Calculated properties

Co4SnS8 [F-43m, #216] / HSE06 hybrid DFT / computed band gap 1.44 eV
KSnP(11-20) slab [R3m, #160], slab: large / the study of adsorption in HSE06 (starting from r²SCAN's structures) / adsorption energy of H by HSE06 -0.77 eV
HfTaCo3Ga [Cmc21, #36] / r2SCAN meta-GGA / spin polarisation of the current, negative for the minority spin 0.00 % / lowest plasma frequency of any direction 1.20 eV / highest plasma frequency of any direction 1.89 eV / resistivity times mean free path 29.3 10⁻¹⁶ Ω m² / resistivity times mean free path, along the best axis 19.8 10⁻¹⁶ Ω m² / resistivity times mean free path, along the worst axis 40.1 10⁻¹⁶ Ω m²
Sr2Ca3V3O13 [P-3] / r²SCAN+U / bulk modulus 80 GPa
BSe [P63/mmc, #194] / HSE06 hybrid DFT / volume 18.5 Å³/atom
SiC [Pnma, #62] / the study of doping limits (r²SCAN, against HSE06's band edges) / p-type doping limit above the valence-band top -0.55 eV / n-type doping limit below the conduction-band bottom -0.83 eV
Y2ScInN4 [P2/c, #13] / HSE06 hybrid DFT / computed least direct gap 2.14 eV / computed band gap with spin-orbit coupling 2.13 eV
NaBiW2O8 [I-4] / r2SCAN meta-GGA / computed band gap 3.44 eV; vs measured: NaBiW2O8 (alloy, I41/a): band gap 3.47 eV (optical absorption)
rutile HfO2 / r2SCAN meta-GGA / net magnetic moment 0.00 μB/atom
In3Se4S [R-3m, #166] / r²SCAN+rVV10 / shear modulus 10 GPa / Young's modulus 27 GPa
Ni26Bi15S16 [Pm, #6] / r²SCAN+rVV10 / bulk modulus 72 GPa
Zr5Pt2In4 [Pnma] / r2SCAN meta-GGA / bulk modulus 120 GPa
CoMoTeO6 [P21212, #18] / r²SCAN+U+rVV10 / density 5.44 g/cm³ / energy above competing phases 12 meV/atom
HfSn2O4 [P42/mbc, #135] / r2SCAN meta-GGA / formation energy -2.37 eV/atom
KAg2SbS4 [I-42m, #121] / r2SCAN meta-GGA / electronic permittivity by r2SCAN 6.07
ScZr2SnN2 [P63/mmc, #194] / r2SCAN meta-GGA / net magnetic moment 0.00 μB/atom
Ba3As2S6(11-20) slab [R3c, #161], against: CdTe / HSE06, with the vacuum from r²SCAN+rVV10 / ionisation energy by HSE06 5.20 eV / electron affinity by HSE06 2.21 eV
CsTa7Ru8Ge2As4Te2 [R-3m, #166] / r²SCAN+rVV10 / computed band gap 0.00 eV
BeB12H12 [I4/mcm] / r2SCAN meta-GGA / net magnetic moment 0.00 μB/atom
K15In7Ir8O30 [C2/m, #12] / r2SCAN meta-GGA / energy above competing phases 43 meV/atom
Bi2MgS4(110) slab [Pnma, #62] / r2SCAN meta-GGA / surface energy 0.32 J/m2
Hg3Cd4O6(OH)Cl [P21/c, #14] / r²SCAN+rVV10 / volume 15.4 Å³/atom
Be2Si3CN4 [F222] / HSE06 hybrid DFT / computed least direct gap 4.10 eV / density 3.26 g/cm³ / energy above competing phases 35 meV/atom
In4SbSe3 [I4/mmm, #139] / r²SCAN+rVV10 / volume 25.4 Å³/atom